DFT results

formula	space group	system	expt.	functional	remark	calculated energy gap [eV]
IrCoPtAl	P4mm	(110) surface, 3.9 Å film	-	HISS	-	0.00
YHf₅N₆	C2/m	-	-	vdW-DF-cx	-	0.00
ordered Mg₀.₅Hg₀.₅Se	Pmn2₁	-	-	HSE06	-	1.34
YRhSb	F4̄3m	-	-	AM05	-	0.00
InRhF₆	C2/m	ultrathin sheet, 1L	-	HSE12	-	4.73
NbCu₂(112̄0)	P6/mmm	d_slab = 4.2 Å	-	mBEEF	-	0.00
Sc₃Pd₂Cu(101̄0)	P3̄m1	d_slab = 8.0 Å	-	PBEsol	-	0.00
TaRh₃(101̄0)	P6₃/mmc	d_slab = 9.5 Å	-	HSE06	-	0.00
ordered Mg₀.₂Cd₀.₆Hg₀.₂O	Cm	-	-	PBEsol	-	0.00
Y6AlSb2	P-62m	-	-	HSEsol	-	0.00
BiSbSe₂Te	P2₁/m	-	BiSbSe2Te (alloy, R-3m): band gap = 0.26 eV (5 K, onset of infrared transmittance)	LDA	-	0.20
MnB₄(010)	Pnnm	d_slab = 13.3 Å	-	mBEEF	-	0.00
FeGe₂	-	(100) thin film, approx. thickness 9 Å, Sn instead of the outermost Ge	-	r2SCAN	-	0.00
ordered CdTe₀.₂₅S₀.₅Se₀.₂₅	Cm	-	-	r2SCAN	-	0.87
Ag₂Cr₂SiS₆	C2/m	-	-	HSE06	not the ground state	1.79
Mg₂Cd₄S₄TeSe	Cm	-	-	BEEF-vdW	-	0.60
MnIr₂Al₃(110)	P4/mmm	d_slab = 8.3 Å	-	HSE12	-	0.00
KAg₂PSe₄	I4̄2m	-	-	r2SCAN+rVV10	-	0.65
PdAg₄Zn₅	P4/mmm	-	-	PBEsol	-	0.00
Sc₄Ir₃(0001)	R3̄m	d_slab = 7.3 Å	-	HSE12s	-	0.00
Cd4SeTe3	Amm2	-	-	HSE06	-	1.22
Au₃SnBiSb	Cmcm	-	-	AM05	-	0.00
YPdAs(100)	Pnma	d_slab = 13.9 Å	-	HSE06	-	0.00
Ag2HfCl6	P-31m	-	-	r2SCAN+rVV10	-	2.90